- Zn<sub>2</sub>Hg<sub>2</sub>SeTe<sub>3</sub> (space group P3m1), -2.4% biaxial strain parallel to (10-10), zero out-of-plane strain: PET-MAD-S 1.6 (machine-learned potential) lowest zone-centre optic mode frequency (negative when imaginary) 19.27 cm^-1
- Cd<sub>5</sub>HgZn<sub>2</sub>Se<sub>8</sub> (space group P3m1): PET-OMAD-S (machine-learned potential) enthalpy of formation -0.53 eV atom⁻¹
- PdGeTe (space group F-43m): SevenNet-l3i5 (machine-learned potential) lowest zone-centre optic mode frequency (negative when imaginary) 81.57 cm^-1
- InGaAlBAs4 (space group I-4): rev-vdW-DF2 conduction-band effective mass 0.05 m₀
- SnSi3 (space group Imm2), -1.6% uniaxial strain along [001]: r2SCAN meta-GGA volume per atom 23.2 Å3/atom
- Ga<sub>2</sub>AsN (space group P-4m2): LAK (remark: doubtful: it includes the strain energy of another functional's geometry) GaAs–GaN mixing energy (F-43m endmembers as reference) 361.8 meV atom⁻¹
- Al5P3As2 (space group I-4m2): r2SCAN meta-GGA v<sub>t</sub> (polycrystal) 4.104 km s⁻¹, elastic Debye temperature θ<sub>D</sub> 489.0 K
- WIr<sub>2</sub>In (space group P4/mmm): OFR2 enthalpy of formation -0.23 eV atom⁻¹
- W<sub>3</sub>SnS<sub>7</sub>Se (space group P3m1): rVV10 B<sub>0</sub> 55 GPa
- MoVSe<sub>2</sub>Te<sub>2</sub> (space group P3m1): HSE03 net magnetic moment μ 0.17 μ_B/atom
- MgBe<sub>2</sub>ZnS<sub>4</sub> (space group P-42m), biaxially strained by +2% in the (001) plane: SevenNet-0 (machine-learned potential) volume per atom 18.2 Å3/atom
- Ba4SbTe2I (space group I4/mmm): SevenNet-l3i5 (machine-learned potential) VRH shear modulus G 7.84 GPa, aggregate Young's modulus Y (VRH) 21.24 GPa, C11 56.17 GPa, C12 10.17 GPa, C13 10.23 GPa, C33 46.77 GPa
- CoNi7 (space group Fm-3m): DFT (PBEsol) volume per atom 10.4 Å3/atom
- Cs<sub>2</sub>Li<sub>2</sub>TiTe<sub>4</sub> (space group C222): MACE-MPA-0 (machine-learned potential) B<sub>0</sub> 15 GPa
- Ca<sub>2</sub>TeO (space group P4/mmm): HSE06 hybrid DFT calculated E<sub>gap</sub> 2.50 eV
- Hg5S2Se2Te (space group Imm2): DFT (PBEsol) volume per atom 28.5 Å3/atom
- Mg<sub>2</sub>Sn<sub>2</sub>GeO<sub>8</sub> (space group C2): MACE-MPA-0+D3(BJ) (machine-learned potential) volume per atom 11.9 Å3/atom
- MoN (space group P6<sub>3</sub>/mmc), ε_[0001] = -0.5%, uniaxial: r2SCAN+D3(BJ) average DOS within approximately ±0.2 eV of the Fermi level 0.352 states/eV per atom, energy difference ΔE with respect to the unstrained lattice 0.501 meV atom⁻¹, uniaxial stress (tension positive) -3.276 GPa
- TiSi<sub>4</sub>C<sub>5</sub> (space group I-4), +3.6% biaxial strain parallel to (001), zero out-of-plane strain: HSE06 hybrid DFT calculated E<sub>gap</sub> 2.79 eV
- D022 TaNi<sub>3</sub> (space group I4/mmm), biaxially strained by -3.6% in the (001) plane: PET-OMat-S (machine-learned potential) lowest zone-centre optic mode frequency (negative when imaginary) 143.5 cm^-1
- CdZn<sub>3</sub>SeTe<sub>3</sub> (space group R3m), under 4 GPa pressure: HSE06 hybrid DFT calculated E<sub>gap</sub> 2.06 eV
- gamma-GaSe, ε_[11-20] = +1.6%, uniaxial: PBE0 calculated E<sub>gap</sub> 2.36 eV; vs measured: unstrained GaSe (R3m): band gap = 2.1 eV (Photoluminescence)
- Ti<sub>2</sub>Ag<sub>3</sub> (space group C2/m): SOGGA average DOS within approximately ±0.2 eV of the Fermi level 0.967 states/eV per atom, spin polarization near the Fermi level 23.02 %, max. atomic spin moment m<sub>s</sub> 0.755 Bohr magnetons
- β-BeO, biaxially strained by -1.2% in the (001) plane: r2SCAN meta-GGA lattice parameter a 4.557 Å, c lattice constant 2.701 Å, density 2.962 g cm⁻³, mean nearest-neighbour distance 1.610 Å, distance from oxygen to the closest atom in its first coordination shell 1.610 Å, d<sub>max</sub> from O to its first coordination shell 1.661 Å; vs measured: unstrained BeO (rutile, P42/mnm): density = 2.69 g/cm³ (high-temperature form, above about 2050 C); unstrained BeO (β, P42/mnm): a = 4.75, c = 2.74 Å